DFT results

- IrRu (Pm-3m): r2SCAN calculated band gap 0.00 eV
- Zr4Si2CN (P-3m1), at the lattice parameters of Ti4Si2CN: HSE06 calculated band gap 0.00 eV
- α-PbO2-type GeO2: TM calculated band gap 2.33 eV; vs measured: GeO2 (rutile, P42/mnm): band gap 4.6 eV
- Mg2PN3 (Cmc2_1), -1% axial strain in the [001] direction: HSE06 calculated band gap 5.09 eV; vs measured: unstrained Mg2PN3 (Cmc21): band gap 5.3 eV (powder, N K-edge X-ray emission and absorption spectroscopy)
- ordered PbSi0.25Ge0.75 (P3m1): r2SCAN+SOC calculated band gap 0.00 eV
- Ti2SSeTe2 (P3m1), -1.2% (0001) biaxial strain: HSE06 calculated band gap 0.00 eV
- TiPdIrAu (I-4m2): LDA calculated band gap 0.00 eV
- WV2C2Si (P6_3/mmc): WC calculated band gap 0.00 eV